{"compound": "ordered Mg0.5Zn0.5S0.5Se0.5", "space_group": "P-4m2", "method": "HSE06", "calculated lowest direct band-gap energy E_dir [eV]": 3.220}
{"compound": "BaGaAlTe4", "space_group": "P4/nbm", "method": "MS1", "hole eff. mass (directional harmonic avg.) [m_0]": 0.344}
{"compound": "MgScPt2Ga2", "space_group": "P-3m1", "method": "r2SCAN", "atomic volume [A^3/atom]": 16.7}
{"compound": "SnNb2O6", "space_group": "C2/c", "system": "-2.4% uniaxial strain parallel to [100]", "method": "r2SCAN", "atomic volume [A^3/atom]": 12.9, "lab value": "unstrained SnNb2O6 (C2/c): volume = 12.87 Å³/atom (diffraction)"}
{"compound": "Mg3Cu3S4Te2", "space_group": "P3m1", "method": "HSE06", "atomic volume [A^3/atom]": 22.7}
{"compound": "Y3RhZn2", "space_group": "P4/mmm", "method": "PBEsol", "electronic density of states near the Fermi level (within about 0.2 eV) [states/eV per atom]": 0.715, "ħω_p (directional average) [eV]": 4.171, "unscreened plasma energy in the basal plane [eV]": 4.607, "intraband plasma energy for polarisation parallel to the c axis [eV]": 3.121, "product of resistivity and electron mean free path, averaged over directions [10⁻¹⁶ Ω m²]": 13.10, "(ρλ)_ab [10⁻¹⁶ Ω m²]": 10.88}
{"compound": "VP2", "space_group": "C2/m", "system": "+1.6% uniaxial strain along [001]", "method": "PET-MAD-S 1.6 (machine-learned potential)", "remark": "without LO-TO splitting", "ω_max(Γ) [cm⁻¹]": 417}
{"compound": "skippenite (Bi2Se2Te)", "system": "+1.5% (0001) biaxial strain", "method": "GFN1-xTB (tight binding)", "lowest zone-center optical phonon frequency (negative if imaginary) [cm⁻¹]": 50.69}
{"compound": "Sr3Y2Ag2O5Se2", "space_group": "I4/mmm", "method": "r2SCAN", "CBM effective mass [m_0]": 0.32}
{"compound": "In2Ga2P3Bi", "space_group": "R3m", "method": "PBEsol", "electronic density of states near the Fermi level (within about 0.2 eV) [states/eV per atom]": 0.090, "G_H [GPa]": 29.70, "modulus of elasticity (Hill average) [GPa]": 76.64, "elastic constant C11 [GPa]": 104.8, "elastic constant C12 [GPa]": 42.78, "elastic constant C13 [GPa]": 34.03}
{"compound": "MgGeZn2SO3", "space_group": "Pmm2", "method": "LDA", "E_f [eV/atom]": -1.53}
{"compound": "ordered In0.25Ga0.25Al0.5Sb0.75As0.25", "space_group": "Cm", "method": "r2SCAN", "remark": "without LO-TO splitting", "ω_max(Γ) [cm⁻¹]": 331}
{"compound": "YInS2", "space_group": "R3m", "method": "r2SCAN", "hole eff. mass (directional harmonic avg.) [m_0]": 0.348}
{"compound": "Cu5Ga", "space_group": "Cmmm", "method": "PBEsol", "Debye temperature Θ_D from the average sound velocity [K]": 340.8}
{"compound": "PbTi2O5", "space_group": "Pmmn", "method": "PBEsol", "hole eff. mass (directional harmonic avg.) [m_0]": 1.621, "G_H [GPa]": 35.46, "modulus of elasticity (Hill average) [GPa]": 87.21, "polycrystalline Poisson's ratio ν (Hill average)": 0.230, "longitudinal wave velocity of the polycrystalline aggregate [km/s]": 4.176}
{"compound": "Al2PSb", "space_group": "R3m", "system": "+2.4% biaxial strain in the (0001) plane", "method": "PBEsol", "atomic volume [A^3/atom]": 25.4}
{"compound": "CoPtSi4", "space_group": "P4/mmm", "method": "SCAN", "remark": "doubtful: it includes the strain energy of another functional's geometry", "energy relative to the composition-weighted average of CoSi2 and PtSi2 in their Fm-3m forms [meV/atom]": -6.423}
{"compound": "Zr3Sc3Ru2Pd4", "space_group": "I4/mmm", "system": "-0.8% (110) biaxial strain", "method": "TM", "electronic density of states near the Fermi level (within about 0.4 eV) [states/eV per atom]": 0.687}
{"compound": "Pt2CuAu", "space_group": "I4/mmm", "system": "lattice parameters set to Pt2CuZn values", "method": "PBEsol", "phonon contribution to the basal-plane electrical resistivity at 300 K [μΩ-cm]": 9.279, "e-ph resistivity at 300 K (I ∥ c) [μΩ-cm]": 7.201, "electron-phonon coupling parameter": 0.283, "electron mean free path (EMFP) at 300 K [nm]": 11.28}
{"compound": "TlSnF3", "space_group": "R-3", "method": "rVV10", "CBM effective mass [m_0]": 1.03}
{"compound": "BaAg2P2", "space_group": "I4/mmm", "system": "on the lattice of BaCu2P2", "method": "optB88-vdW", "electronic density of states near the Fermi level (within about 0.2 eV) [states/eV per atom]": 0.459}
{"compound": "In4Sb3Se", "space_group": "I-42m", "method": "PBEsol", "B_0 [GPa]": 39}
{"compound": "Hf2TiIr9", "space_group": "P-3m1", "method": "PET-OMAD-S (machine-learned potential)", "shear sound speed (polycrystalline) [km/s]": 2.806, "Debye temperature Θ_D from the average sound velocity [K]": 378.8}
{"compound": "NaLi2AcP2", "space_group": "P-3m1", "method": "PBEsol", "B_0 [GPa]": 53}
{"compound": "ZrAgGa", "space_group": "P-6m2", "method": "r2SCAN-L", "E_f [eV/atom]": -0.30}
{"compound": "Co2RhNi3Zn6", "space_group": "Immm", "method": "SevenNet-l3i5 (machine-learned potential)", "remark": "without LO-TO splitting", "ω_max(Γ) [cm⁻¹]": 247}
{"compound": "ordered SrSe0.8Te0.2", "space_group": "Immm", "system": "+2.4% uniaxial strain parallel to [001]", "method": "PET-OMat-S (machine-learned potential)", "elastic strain energy [meV/atom]": 3.128, "uniaxial stress (tension positive) [GPa]": 1.293}
{"compound": "ordered LaAl0.5In0.5O3", "space_group": "R-3", "method": "r2SCAN+D4", "remark": "doubtful", "hole eff. mass (directional harmonic avg.) [m_0]": 1.519}
{"compound": "BN", "space_group": "F-43m", "system": "-2.4% uniaxial strain parallel to [001]", "method": "r2SCAN", "remark": "without LO-TO splitting", "ω_max(Γ) [cm⁻¹]": 1070, "lab value": "unstrained BN (zinc blende (cubic), F-43m): highest zone-centre phonon = 1056 cm⁻¹ (Raman scattering)"}
{"compound": "Sn7C", "space_group": "Pmm2", "method": "PBEsol", "remark": "without LO-TO splitting", "ω_max(Γ) [cm⁻¹]": 491}
{"compound": "RbFeTe2", "space_group": "C2/c", "method": "HSE06", "average nearest-neighbor distance at the 2-coordinate Te site [Å]": 2.584}
{"compound": "ScBrI2", "space_group": "P2_1/m", "method": "r2SCAN", "average nearest-neighbor distance at the 9-coordinate Sc site [Å]": 3.196}